Computed values

At the DFT (PBE) level, GeSi2C3 (No. 119) shows a volume of 11 Å³/atom.

According to DFT (PBE), 8H-silicon carbide (No. 186) (-1.5% [11-20] uniaxial strain) has a volume of 10 Å³/atom. Experimentally, unstrained SiC (8-layer polytype, P63mc) has a volume of 10.34 Å³/atom (diffraction).